{"compound": "NiO2F2", "space_group": "P-1", "system": "+2.4% uniaxial strain along [010]", "method": "r2SCAN+rVV10", "mean lateral strain ε_lat [%]": -0.607}
{"compound": "CaPtLi2", "space_group": "P4/mmm", "method": "r2SCAN+SOC", "density of states N(E) averaged over approximately EF ± 0.2 eV [states/eV per atom]": 0.315}
{"compound": "trigonal CHf2N5Ti4", "space_group": "P3m1, #156", "method": "hybrid DFT (HSE06)", "calculated energy gap [eV]": 0.00}
{"compound": "trigonal intermetallic SrLaIr", "space_group": "P3m1, #156", "method": "DFT-PBEsol", "ρ(300 K) [μΩ cm]": 43.6}
{"compound": "tetragonal cadmium tin oxide CdSn4O5", "space_group": "I-4m2, #119", "system": "in the CdZn4O5 lattice", "method": "DFT (r2SCAN)", "density of states N(E) averaged over approximately EF ± 0.2 eV [states/eV per atom]": 0.207}
{"compound": "rhombohedral gold copper fluoride AuCuF6", "space_group": "R-3, #148", "system": "strained +3% in shear between [0001] and [11-20]", "method": "DFT-PBEsol", "remark": "doubtful: the gap is so narrow that the bands may be crossed or inverted", "calculated energy gap [eV]": 0.07}
{"compound": "MoCu2", "space_group": "R-3m", "method": "BEEF-vdW", "calculated energy gap [eV]": 0.00}
{"compound": "cubic CaO (burnt lime)", "space_group": "F-43m, #216", "method": "DFT-PBEsol", "volume [Å3/atom]": 17.5, "experimental value": "CaO (Fm-3m): volume 13.95 Å³/atom (298 K, diffraction)"}